Comparing methods with experiment: volume

(NH3OH)Cl (P21/c)
- calculated, r2SCAN+rVV10: 9.36 Å³/atom
- experiment: 9.60 Å³/atom (100 K, diffraction)
- experiment: 9.77 Å³/atom (diffraction)

PuO2 (Fm-3m)
- calculated, r2SCAN: 13.15 Å³/atom
- calculated, r2SCAN+U: 13.2 Å³/atom
- experiment: 13.09 Å³/atom (diffraction)

CaBr2·6H2O (P321)
- calculated, MACE-MPA-0 (machine-learned potential): 11.35 Å³/atom
- calculated, PBEsol: 10.35 Å³/atom
- calculated, vdW-DF-cx: 10.18 Å³/atom
- calculated, r2SCAN+D3: 10.49 Å³/atom
- calculated, LAK: 10.57 Å³/atom
- experiment: 11.04 Å³/atom (diffraction)

TbCoSi2 (Cmcm)
- calculated, PBE: 16.25 Å³/atom
- calculated, r2SCAN: 16.14 Å³/atom
- experiment: 16.33 Å³/atom (diffraction)
- experiment: 16.27 Å³/atom (diffraction)

KNiP3O9 (R3)
- calculated, r2SCAN: 14.61 Å³/atom
- calculated, PBE: 15.25 Å³/atom
- calculated, r2SCAN+U+rVV10: 14.37 Å³/atom
- calculated, MACE-MPA-0 (machine-learned potential): 15.16 Å³/atom
- calculated, CHGNet 0.3.0 (machine-learned potential): 15.18 Å³/atom
- experiment: 14.58 Å³/atom (diffraction)

beta-Sn
- calculated, PBEsol: 26.86 Å³/atom
- calculated, HSE06: 27.34 Å³/atom
- calculated, LDA: 26.05 Å³/atom
- calculated, PBE: 28.38 Å³/atom
- calculated, MS1: 27.02 Å³/atom
- experiment: 27.05 Å³/atom (diffraction)
- experiment: 27.06 Å³/atom (298 K, diffraction)

EuAg (Pnma)
- calculated, PBEsol: 27.06 Å³/atom
- calculated, HSE06: 31.39 Å³/atom
- calculated, HSE12s: 32.19 Å³/atom
- calculated, PBE: 29.26 Å³/atom
- calculated, r2SCAN: 28.82 Å³/atom
- experiment: 29.95 Å³/atom (diffraction)

Na4Co7(PO4)6 (Cm)
- calculated, r2SCAN+U: 11.5 Å³/atom
- experiment: 11.48 Å³/atom (293 K, diffraction)

KBa4Bi3O (I4/mcm)
- calculated, SevenNet-0 (machine-learned potential): 39.87 Å³/atom
- calculated, PBE: 38.96 Å³/atom
- calculated, r2SCANh: 38.28 Å³/atom
- calculated, r2SCAN: 38.41 Å³/atom
- calculated, HSE06: 38.36 Å³/atom
- experiment: 37.22 Å³/atom (293 K, diffraction)

Bi7Cu4S12 (C2/m)
- calculated, r2SCAN: 23.3 Å³/atom
- experiment: 22.27 Å³/atom (diffraction)

MgP4 (P21/c)
- calculated, PET-OMat-S (machine-learned potential): 19.82 Å³/atom
- calculated, HSE06: 19.5 Å³/atom
- calculated, r2SCAN+D4: 19.44 Å³/atom
- calculated, r2SCAN: 19.73 Å³/atom
- calculated, PBE: 19.99 Å³/atom
- experiment: 19.46 Å³/atom (diffraction)

C7H8AgN3O4 (P-1)
- calculated, r2SCAN+D3(BJ): 9.79 Å³/atom
- calculated, r2SCAN+rVV10: 9.42 Å³/atom
- calculated, LDA: 9.292 Å³/atom
- calculated, rVV10: 9.965 Å³/atom
- calculated, HSE06+D3(BJ): 10.14 Å³/atom
- experiment: 9.93 Å³/atom (173 K, diffraction)
- experiment: 10.18 Å³/atom (153 K, diffraction)